Simulation summary

When InNbP2Br2 in Pm is calculated with r2SCAN meta-GGA, the computed band gap is 0.2 eV.
In experiments on bulk SnTe (rock-salt, Fm-3m), the band gap is 0.3 eV (0 K, direct). We ran DFT (PBE) on a (001)-oriented rock-salt SnTe surface (15.7 Å thick) and found that its computed band gap is 0.2 eV.
When a (100)-oriented NbTaMgO₆ surface in P4̄2₁m (9.5 Å thick) is calculated with r2SCAN meta-GGA, the computed band gap is 3.3 eV.
We ran DFT (PBE) on Hf₂Si₂SeS in P4mm and found that its computed band gap is 0.0 eV.
When a sheet of SnGeSSe in P2₁/m (1 layer thick) is calculated with rev-vdW-DF2, the computed band gap is 1.0 eV.
Experimentally, bulk BiSb3Te6 (alloy, R-3m) has a band gap of 0.17 eV (FTIR absorption edge). When a sheet of BiSb₃Te₆ in Cm (1 layer thick) is calculated with PBE+D4, the computed band gap is 0.8 eV.
When Co₄CdMgO₈ in F4̄3m is calculated with HSE06 hybrid DFT, the computed band gap is 3.7 eV.
Experimentally, SnSSe (alloy, P-3m1) has a band gap of 1.59 eV (nanostructure, diffuse reflectance). We ran HSE06@PBE on SnSSe in Cm and found that its computed band gap is 1.3 eV.
We ran PBE0@PBE on Mg₂SiGeN₄ in Pc and found that its computed band gap is 5.8 eV.
When BaSrHf2O6 in P4/mmm is calculated with DFT (PBEsol), the computed band gap is 3.6 eV.
We ran DFT-LDA on GaSc₂YN₄ in P1 and found that its computed band gap is 0.5 eV.
When CsKCl2 in P4/mmm is calculated with HSE06 hybrid DFT, the computed band gap is 5.9 eV.
Experiment gives PbCl2 (Pnma) a band gap of 4.86 eV (probably a direct gap, at an unstated temperature, from optical spectra, on microcrystals embedded in NaCl). We ran HSE06@PBE on orthorhombic PbCl₂ and found that its computed band gap is 4.8 eV.
We ran PBE+D3(BJ) on a sheet of In₂SeS in P3m1 (4 layers thick) and found that its computed band gap is 0.8 eV.
When Ga₆PN₅ in Cm is calculated with DFT-LDA, the computed band gap is 1.0 eV.
In experiments on bulk Cs2O (R-3m), the band gap is 1.65 eV (powder, 4.2 K, optical absorption). When a (112̄0)-oriented anti-CdCl2-type Cs₂O surface in R3̄m (8.3 Å thick) is calculated with HSE06@PBE, the computed band gap is 2.0 eV.